Computed values

r2SCAN meta-GGA run on RbMgF3 (Pm-3m), on the lattice of KMgF3 finished: Hill-averaged Poisson ratio = 0.252, polycrystalline longitudinal sound velocity = 6.467 km/s, polycrystalline transverse sound velocity = 3.721 km/s, Debye temperature from elastic constants = 529.9 K
r2SCAN meta-GGA run on zinc-blende GaP (F-43m) finished: Hill-averaged Poisson ratio = 0.236, theoretical Vickers hardness (Hv, empirical model) = 8.672 GPa, polycrystalline longitudinal sound velocity = 6.338 km/s, polycrystalline transverse sound velocity = 3.727 km/s, Debye temperature from elastic constants = 451.4 K [measured: Poisson's ratio 0.31 (single crystal), microindentation hardness 9.2 GPa (300 K), longitudinal speed of sound 6.32 km/s (298 K), transverse speed of sound 3.75 km/s, Debye temperature 460 K (zincblende, 0 K)]
r2SCAN meta-GGA run on KI (Fm-3m) finished: Hill-averaged Poisson ratio = 0.275, polycrystalline longitudinal sound velocity = 2.630 km/s, polycrystalline transverse sound velocity = 1.464 km/s, Debye temperature from elastic constants = 136.8 K [measured: Poisson's ratio 0.29 (isotropic average of measured elastic constants), longitudinal speed of sound 2.498 km/s (rock salt, single crystal, 300 K, Hill average of single-crystal constants, ultrasonic pulse), transverse speed of sound 1.371 km/s (NaCl structure, polycrystal, derived from elastic constants and density, VRH average), Debye temperature 130.8 K (NaCl structure, from elastic constants, near 0 K)]
DFT (PBE) run on B1 yttrium monobismuthide finished: Hill-averaged Poisson ratio = 0.265, polycrystalline longitudinal sound velocity = 3.490 km/s, polycrystalline transverse sound velocity = 1.973 km/s, Debye temperature from elastic constants = 206.5 K, mean carrier speed at the Fermi energy = 6.989 10⁵ m/s
DFT (PBEsol) run on AlSb (F-43m), on the lattice of GaSb finished: Hill-averaged Poisson ratio = 0.289, polycrystalline longitudinal sound velocity = 4.760 km/s, polycrystalline transverse sound velocity = 2.595 km/s, Debye temperature from elastic constants = 282.0 K [measured: unstrained AlSb (F-43m): longitudinal speed of sound 4.91 km/s, transverse speed of sound 2.84 km/s; unstrained AlSb (zincblende, F-43m): Poisson's ratio 0.33, Debye temperature 295.4 K (from elastic constants, referred to 0 K)]
DFT (PBEsol) run on cubic ordered Sn0.5Si0.5O2 (F-43m, cubic) finished: Hill-averaged Poisson ratio = 0.403, polycrystalline longitudinal sound velocity = 7.323 km/s, polycrystalline transverse sound velocity = 2.953 km/s, Debye temperature from elastic constants = 353.1 K
RPBE+D3 run on cubic Li2LaAl (Fm-3m, cubic) finished: Hill-averaged Poisson ratio = 0.227, polycrystalline longitudinal sound velocity = 4.487 km/s, polycrystalline transverse sound velocity = 2.668 km/s, Debye temperature from elastic constants = 314.8 K
DFT (PBEsol) run on B2 NiGa (Pm-3m, cubic) finished: Hill-averaged Poisson ratio = 0.374